PBEsol predicts that Ga2 Gd1 Ir6 Y3 in R3m has a net magnetic moment μ of 0.58 μB/atom. AM05 predicts that Co1 Cu1 Ni1 in P4mm has a net magnetic moment μ of 0.71 μB/atom. r²SCAN+D3(BJ) predicts that VS2 in R-3m (+1.6% biaxial strain in the (0001) plane, other dimensions held) has a net magnetic moment μ of 0.31 μB/atom. HSE06 gives Ge1 Mn2 in P6$_{3}$/mmc (+0.5% equibiaxial strain in (0001)) a net magnetic moment μ of 2.78 μB/atom. PBE0 predicts that Ca1 Fe1 O1 Te1 in P2$_{1}$/m (in the unit cell of CaFeOSe) has a net magnetic moment μ of 0.00 μB/atom. rVV10 predicts that C2 Cu1 N2 S2 in P2$_{1}$/c has a net magnetic moment μ of 0.14 μB/atom. WC predicts that GdSH in P63/mmc has a net magnetic moment μ of 2.33 μB/atom. PBEsol predicts that Ag1 Co4 Ta1 in F-43m has a net magnetic moment μ of 0.48 μB/atom. Measurements on NaFeO2 (R-3m) find a saturation moment per atom of 1.25 μB (in a saturating field, pulsed-field magnetization to 25 T). r2SCAN predicts that O3-sodium ferrite (remark: not the ground state) has a net magnetic moment μ of 1.25 μB/atom. PBEsol+SOC gives LiFeO3 in R-3 a net magnetic moment μ of 0.00 μB/atom. r2SCAN gives D03 Fe$_{3}$Ga (+6.75% shear deformation between [001] and [110]) a net magnetic moment μ of 1.90 μB/atom. r2SCAN predicts that Au1 Co4 Sc1 in F-43m has a net magnetic moment μ of 1.06 μB/atom. HISS gives K2 Ni1 O2 S2 Sr2 in I4/mmm a net magnetic moment μ of 0.22 μB/atom. In experiments on Lu2V2O7 (Fd-3m), the net moment is 0.176 μB/atom (at 5 K, by magnetisation measurements, on a polycrystal). HSE06 gives pyrochlore Lu$_{2}$V$_{2}$O$_{7}$ a net magnetic moment μ of 0.18 μB/atom. HLE16 predicts that CaMnCr4Se8 in F-43m (+1% uniaxial strain along [111], other dimensions held) has a net magnetic moment μ of 1.21 μB/atom. PBEsol predicts that Co3 N1 Pt1 in Pm-3m (-1% equibiaxial strain in (001)) has a net magnetic moment μ of 0.99 μB/atom. LDA gives Ba1 Cr1 F6 in R-3m (P = 4 GPa) a net magnetic moment μ of 0.25 μB/atom. r²SCAN+rVV10 predicts that Ni1 Ta3 in Pm-3n (in the unit cell of Ta$_{3}$Pd) has a net magnetic moment μ of 0.00 μB/atom. HISS gives Li1 Lu2 O6 Ru1 in P2$_{1}$/c (ε_[010] = -1.6%, uniaxial) a net magnetic moment μ of 0.30 μB/atom. PBEsol predicts that Co3 Ga1 In2 Sc6 in Cmmm has a net magnetic moment μ of 0.14 μB/atom. HSE03 predicts that Co1 Ni5 in P4/mmm (ε_[110] = +1.6%, uniaxial) (remark: doubtful: the cell isn't fully relaxed) has a net magnetic moment μ of 1.03 μB/atom. HSE06 gives Co1 Cu1 in P6$_{3}$/mmc a net magnetic moment μ of 0.94 μB/atom. r2SCAN predicts that Hg1 Ni1 in Pm-3m (in the unit cell of AuNi) has a net magnetic moment μ of 0.00 μB/atom. r2SCAN predicts that Co1 Si1 Ti2 in F-43m has a net magnetic moment μ of 0.75 μB/atom. HSE06 predicts that Co1 Fe1 Pt4 Ta2 in Cmmm (in the unit cell of Ta$_{2}$FeCoNi$_{4}$) (remark: doubtful: it relaxed to a cell whose proportions differ from the given one's by over 8%) has a net magnetic moment μ of 0.53 μB/atom. HSEsol gives Co1 Ni2 Ru2 in C2/m (remark: doubtful: the cell isn't fully relaxed) a net magnetic moment μ of 0.89 μB/atom. LDA predicts that Mn1 Rh2 Ta1 in P4/mmm has a net magnetic moment μ of 0.50 μB/atom. LDA predicts that K2NiF4-type dirubidium manganese tetrafluoride (remark: not the ground state) has a net magnetic moment μ of 0.71 μB/atom. HSE12s gives Hg1 Mn2 Se1 Te2 in Cm (remark: not the ground state) a net magnetic moment μ of 1.67 μB/atom. PBEsol gives As1 Mn3 Pd1 in P-4m2 a net magnetic moment μ of 0.00 μB/atom. PBEsol gives D022 VPd$_{3}$ (+1% equibiaxial strain in (001)) a net magnetic moment μ of 0.09 μB/atom. r²SCAN+D4 predicts that cupric sulfate (CuSO$_{4}$) in I-4 (in the unit cell of AgSO$_{4}$) has a net magnetic moment μ of 0.17 μB/atom.